Computed values

Q: What does r²SCAN give for VRhPd (Cmcm)?
A: The plasma frequency is 3.76 eV, the rms Fermi velocity is 3.31 ×10⁵ m/s, the resistivity times mean free path is 12.6 ×10⁻¹⁶ Ω m², the lowest plasma frequency is 2.05 eV, the highest plasma frequency is 5.55 eV and the resistivity times mean free path along best axis is 6.09 ×10⁻¹⁶ Ω m².

Q: What does r²SCAN give for La$_{2}$MnIr$_{4}$P$_{3}$ (P$\bar{4}$m2)?
A: The elastic constant (C11) is 267 GPa, the elastic constant (C12) is 139 GPa, the elastic constant (C13) is 130 GPa, the elastic constant (C33) is 284 GPa, the elastic constant (C44) is 93.7 GPa and the elastic constant (C66) is 91.5 GPa.

Task: estimate the r2SCAN+U result for RuNiLa2O6 (P2_1/c).
Answer: mean electron effective mass 2.20 electron masses

Task: estimate the r²SCAN result for Pd$_{6}$SnAs (P4/mmm).
Answer: field gradient Vzz (Sn) -0.28 ×10²¹ V/m², field gradient's asymmetry (Sn) 0.00, field gradient Vzz (As) 1.83 ×10²¹ V/m², field gradient's asymmetry (As) 0.00, quadrupole coupling size (As) 13.8 MHz and highest NQR line (As) 6.90 MHz

Q: What does r²SCAN give for half-Heusler UNiSn?
A: The sizes of spin moments (with spin-orbit coupling, U) is 1.79 μB.

Task: estimate the r²SCAN result for LaYRh$_{4}$Si$_{4}$ (P4/mmm).
Answer: width of hyperbolic range 0.00 eV and mean interband ε2 from 800 to 2500 nm 33

Q: What does r²SCAN give for CaGa3Al4 (P4/mmm)?
A: The elastic constant (C11) is 102 GPa, the elastic constant (C12) is 35.6 GPa, the elastic constant (C13) is 52.1 GPa, the elastic constant (C33) is 120 GPa, the elastic constant (C44) is 44.1 GPa and the elastic constant (C66) is 30.3 GPa.

Task: estimate the r²SCAN result for Sr$_{4}$CeHfO$_{8}$ (P2/m).
Answer: field gradient Vzz (Ce) 16.8 ×10²¹ V/m², field gradient's asymmetry (Ce) 0.03, field gradient Vzz (Hf) -40.3 ×10²¹ V/m², field gradient's asymmetry (Hf) 0.93, quadrupole coupling size (Hf) 3287 MHz and highest NQR line (Hf) 639 MHz

Task: estimate the GW (G0W0 from r2SCAN) result for BaS2 (C2/c).
Answer: calculated least direct gap 3.54 eV, quasiparticle weight at valence top 0.77, quasiparticle weight at conduction bottom 0.78, calculated band gap with spin-orbit coupling 3.51 eV and calculated least direct gap with spin-orbit coupling 3.54 eV
Experimentally, BaS2 (C2/c) has an optical gap of 2.7 eV (give or take 0.1, taken as an indirect gap, at room temperature, from a Tauc plot of transmittance, on a polycrystalline film).

Q: What does r²SCAN give for Ca2Ag5Zn4 (Fmmm)?
A: The plasma frequency is 5.15 eV, the rms Fermi velocity is 7.15 ×10⁵ m/s, the resistivity times mean free path is 14.5 ×10⁻¹⁶ Ω m², the lowest plasma frequency is 4.63 eV, the highest plasma frequency is 5.76 eV and the resistivity times mean free path along best axis is 12.0 ×10⁻¹⁶ Ω m².

Task: estimate the r2SCAN shifted to the HSE06 gap result for LaZrF$_{7}$ (P2$_{1}$).
Answer: refractive index at long wavelengths 1.47, electronic permittivity 2.16, refractive index at 589 nm 1.48, birefringence at long wavelengths 0.012, birefringence at 589 nm 0.013 and Abbe number 78

Task: estimate the r2SCAN+U result for Ca2CuRuO6 (C2).
Answer: states at the Fermi level 0.076 per eV per atom

Task: estimate the r²SCAN result for YNp5P6 (C2/m).
Answer: states at the Fermi level 0.23 per eV per atom

Task: estimate the r2SCAN+rVV10 shifted to the HSE06 gap result for C$_{19}$H$_{15}$BBrNO$_{2}$ (P$\bar{1}$).
Answer: refractive index at long wavelengths 1.90, electronic permittivity 3.61, refractive index at 589 nm 2.02, birefringence at long wavelengths 0.380, birefringence at 589 nm 0.508 and onset of direct absorption at 1 per μm 2.74 eV

Q: What does r2SCAN shifted to the HSE06 gap give for NaCeSiS$_{4}$ (P2$_{1}$/m)?
A: The onset of direct absorption at 1 per μm is 3.55 eV, the calculated onset above band gap is 0.10 eV, the onset of direct absorption at 10 per μm is 5.67 eV, the direct absorption at 589 nm is 0.00 per μm and the efficiency of an ideal solar cell 0.5 μm thick by direct absorption is 0.5 %.

Task: estimate the r²SCAN result for Ca$_{2}$CmNbO$_{6}$ (Pc).
Answer: electron mass (along b) 2.2 m_e, electron mass (along a) 2.9 m_e and electron mass (normal to the ab plane) 6.0 m_e

Q: What does r²SCAN give for CaDyCuSe$_{3}$ (Cmcm)?
A: The mean electron effective mass is 0.67 electron masses.

Task: estimate the r²SCAN result for AgAu4Zn3 (P4/mmm).
Answer: permittivity at 633 nm (ε1) -15 and permittivity at 633 nm (ε2) 7.9

Q: What does r²SCAN give for Fe6CoIr (P4/mmm)?
A: The log moment slope with log volume is 0.41 and the hydrostatic bulk modulus is 210 GPa.

Q: What does r2SCAN+rVV10 give for Sr$_{3}$Bi$_{2}$Te$_{2}$S$_{4}$ (R$\bar{3}$m)?
A: The distance to the next valence band is 0.46 eV.

Task: estimate the r²SCAN result for ZnIrAsO$_{6}$ (P$\bar{3}$1c).
Answer: field gradient Vzz (Zn) -0.60 ×10²¹ V/m², field gradient's asymmetry (Zn) 0.00, quadrupole coupling size (Zn) 1.76 MHz, highest NQR line (Zn) 0.527 MHz, field gradient Vzz (As) 2.95 ×10²¹ V/m² and field gradient's asymmetry (As) 0.00

Q: What does r2SCAN shifted to the HSE06 gap give for PbGe(BO$_{3}$)$_{2}$ (R$\bar{3}$)?
A: The refractive index at long wavelengths is 1.90, the electronic permittivity is 3.62, the refractive index at 589 nm is 1.94, the birefringence at long wavelengths is 0.052, the birefringence at 589 nm is 0.056 and the Abbe number is 40.

Task: estimate the r²SCAN result for CuHg2AlS4 (I-4).
Answer: band centre from the valence band top (filled shells, S 3p) -3.54 eV

Q: What does r²SCAN give for Sr$_{2}$Au$_{4}$Ga$_{3}$Sb (P$\bar{4}$m2)?
A: The width of hyperbolic range is 0.00 eV and the mean interband ε2 from 800 to 2500 nm is 35.